Within PET-OMat-S (machine-learned potential), AlCo₂Ru [Fm3̄m, #225] is found to have a Hill-averaged shear modulus GH of 57.25 GPa, a VRH-averaged elastic modulus E of 155.8 GPa, an elastic stiffness coefficient c11 of 205.2 GPa, an elastic stiffness coefficient c12 of 177.2 GPa, an elastic stiffness coefficient c44 of 131.2 GPa and a νH of 0.361.
Al₂O₆Zn₃ [R3m, #160] was studied in PBE, where its theoretical lowest direct band-gap energy E_dir equals 1.856 eV.
CrO₂Pt [R3̄m, #166] was studied in PBEsol (remark: not the ground state), where its net spin moment equals 0.7 μ_B/atom.
GaLiO₁₆V₈ [P1̄, #2] was studied in r²SCAN, where its theoretical gap between occupied and unoccupied bands at the sampled k-points (may overestimate the band gap, reported as 0 below 0.1 eV) equals 0.24 eV.
Within GFN1-xTB (tight binding), C₅Si₄Sn [P3m1, #156] is found to have a mh* (harmonic average over directions) of 1.168 m_0.
Within r²SCAN+D3(BJ), 6H-SiC [P63mc] (remark: doubtful: it includes the strain energy of another functional's geometry) is found to have an energy relative to the P63/mmc phase of -585.6 meV atom⁻¹.
Within PBEsol, a sheet of InS is found to have an ionisation energy of 6.4 eV.
Within PBEsol, AsMoSi [P4/nmm, #129] is found to have a density of states within about 0.2 eV of the Fermi energy of 0.571 states/eV per atom.
Within PET-OMat-S (machine-learned potential), Co₆NiRh [Pm, #6] is found to have a bulk modulus of 153 GPa.
As₁₀Ca₉EuZn₅ [Cm, #8] was studied in PBE+U, where its theoretical gap between occupied and unoccupied bands at the sampled k-points (may overestimate the band gap, reported as 0 below 0.1 eV) equals 0.60 eV.
O₆Sr₂TiZr [Fm3̄m, #225] was studied in LDA (remark: without LO-TO splitting), where its highest-frequency Γ mode without LO–TO splitting equals 869 1/cm.
LiO₆TaTe [Imma, #74] (using the LiBiTeO₆ cell parameters) was studied in r²SCAN+D3(BJ)-ATM, where its theoretical lowest direct band-gap energy E_dir equals 3.409 eV.
Within GFN1-xTB (tight binding), Al₄AsP₂Sb [P4̄2m, #111] (remark: without LO-TO splitting) is found to have a highest-frequency Γ mode without LO–TO splitting of 392 1/cm.
Hf₂S₄Se₂Ti [P3̄m1, #164] was studied in PBE+D3(BJ), where its ρ_calc equals 5.978 g/cm³, its mean nearest-neighbour distance equals 2.531 Å, its a equals 3.573 Å and its ⟨dNN⟩ (Hf site, 6-fold coordination) equals 2.588 Å.
Within HSE06@PBE, orthorhombic MgN₂Si (sheared by +3.6% between the [001] and [010] axes) is found to have a theoretical bandgap energy of 5.4 eV. Measurements on unstrained MgN2Si (wurtzite-type superstructure, orthorhombic, Pna21) find a band gap of 5.6 eV (powder, X-ray absorption and emission spectroscopy).
Within PBEsol, CoFeNbSi [F4̄3m, #216] (+3% uniaxial deformation along [110], cell otherwise fixed) is found to have a net spin moment of 0.5 μ_B/atom.
Within PBEsol, Bi₂O₆RuSc [R3, #146] is found to have a ΔEf of -1.7 eV per atom.
AlFeLa₂O₆ [P4/mmm, #123] (at p = 10 GPa) was studied in r²SCAN (remark: doubtful), where its net spin moment equals 0.2 μ_B/atom.
Ba₂GeTe₃ [P3̄m1, #164] was studied in SevenNet-0 (machine-learned potential), where its bulk modulus equals 32 GPa.
La₂O₆SrZr [P2₁/c, #14] was studied in SevenNet-0+D3(BJ) (machine-learned potential), where its bulk modulus equals 95 GPa.
VWN2 [Pmm2] was studied in SevenNet-l3i5 (machine-learned potential), where its Hill-averaged shear modulus GH equals 97.35 GPa and its VRH-averaged elastic modulus E equals 268.3 GPa.
Within LDA, a 2D form of Hf₂S₂Se₄Zr (in-plane uniaxial ε = +2.25%, ⊥ shortest lattice translation) is found to have a mh* (harmonic average over directions) of 0.189 m_0.
Within SevenNet-0 (machine-learned potential), PbSrHf2O6 [P4/mmm] is found to have a ΔEf of -3.0 eV per atom.
CuITe₂ [P2₁/c, #14] (sheared by +6.75% between the [001] and [010] axes) was studied in r²SCAN, where its mh* (harmonic average over directions) equals 0.679 m_0.